formula  space group  case  functional  remark  result  expt.
Y₁₁La₄S₂₂  C2/m  -  r2SCAN+rVV10  -  B_0 77 GPa  -
Sn₈Pd₄₀IrY₇  I4/mmm  -  r2SCAN  -  theoretical density 10.03 g/cm^3; decomposition energy ΔE_d (compound minus competing phases) 62 meV atom⁻¹; E_coh 4.67 eV per atom; electronic density of states at the Fermi level N(E_F) 0.28 per eV per atom  -
Sb₁₀Se₃  R3̄m  -  r2SCAN+D4  -  Wulff shape elongation 1; flatness of the crystal's equilibrium form 2.18; percentage area of the main crystallographic form in the equilibrium habit 51 %; mean surface energy of the equilibrium morphology 0.31 J m-2; 5 nm particle formation energy -0.002 eV per atom  -
delafossite CrPdO₂  -  -  r2SCAN  -  enthalpy of formation -1.69 eV per atom  -
ZnBaSiO₄  P6₃  -  DD-RSH-CAM with spin-orbit coupling  -  computed bandgap energy 7.64 eV  -
GaLaSe₂  Cmcm  -  r2SCAN  -  G 27 GPa; E 71 GPa  -
AgBaP  P6₃/mmc  (101̄2) facet  r2SCAN  -  ionization potential 3.04 eV  -
K₄SeCl₂  I4₁/amd  K vacancy defect (Vac_K)  r2SCAN+rVV10, against HSE06's band edges  -  E_A − E_V 1.46 eV; min(E_T − E_V, E_C − E_T) for the deepest defect level 1.46 eV  -
Bi₂AsS₂  C2/m  -  HSE06  -  computed bandgap energy 0.63 eV  -
Li2MnO2  P-3m1  (0001) surface  r2SCAN  on (0001), C next to Li, H to O  r2SCAN dissociative adsorption energy of CH₄ (adjacent fragments) 1.52 eV  -
GaTlF₆  R3̄  (011̄5) facet  r2SCAN+rVV10  about 0.8 eV less on a face of like energy  electron affinity at the semilocal level 7.45 eV; semilocal IP 11.06 eV  -
chalcopyrite ZnSnAs2  I-42d  -  HSE06  -  computed bandgap energy 0.70 eV  band gap = 0.7 eV (polycrystal, thermal gap from Arrhenius slope of high-temperature conductivity)